DFT results

compound	symmetry	system	theory	result	measured
TiN (titanium(III) nitride)	-	-0.75% uniaxial deformation along [111]	revPBE	density of states within about 0.2 eV of the Fermi energy 0.407 states/eV per atom; average Fermi velocity 7.230 10⁵ m/s	-
TaMoS3Se	P3m1	-2% biaxial strain in the (0001) plane	PBE+D3(BJ)	density of states within about 0.2 eV of the Fermi energy 0.453 states/eV per atom; strain energy 12.74 meV/atom; average in-plane stress (σ_xx + σ_yy)/2 (tensile > 0) -5.454 GPa	-
NbAs (niobium monoarsenide)	Fm3̄m, #225	-	WC	density of states within about 0.2 eV of the Fermi energy 0.919 states/eV per atom; average Fermi velocity 5.179 10⁵ m/s	-
InSb (indium monoantimonide)	Pmmn, #59	(100) in-plane biaxial strain of +1%, no out-of-plane cell relaxation	r2SCAN	density of states within about 0.2 eV of the Fermi energy 0.615 states/eV per atom; average Fermi velocity 7.887 10⁵ m/s	-
CaCu5-type LaCo₅	-	-	PBE	density of states within about 0.2 eV of the Fermi energy 1.549 states/eV per atom; spin polarization near the Fermi level -79.76 %; largest on-site spin moment 1.483 Bohr magnetons	ordered moment = 1.6 μB (for Co, 293 K, time-of-flight neutron powder diffraction)
L12 Ni₃Pd	-	magnetic ordering: ferromagnetic	PBEsol	density of states within about 0.2 eV of the Fermi energy 1.613 states/eV per atom; spin polarization near the Fermi level -80.34 %; largest on-site spin moment 0.765 Bohr magnetons	-
Nb₂W₂Mo	I4/mmm, #139	+4.5% equibiaxial strain in (001)	PBE	density of states within about 0.2 eV of the Fermi energy 0.603 states/eV per atom; strain energy 88.49 meV/atom; average in-plane stress (σ_xx + σ_yy)/2 (tensile > 0) 17.16 GPa	-
RuNi	R3̄m, #166	+1.6% equibiaxial strain in (0001)	SCAN	density of states within about 0.2 eV of the Fermi energy 1.086 states/eV per atom; average Fermi velocity 4.445 10⁵ m/s	-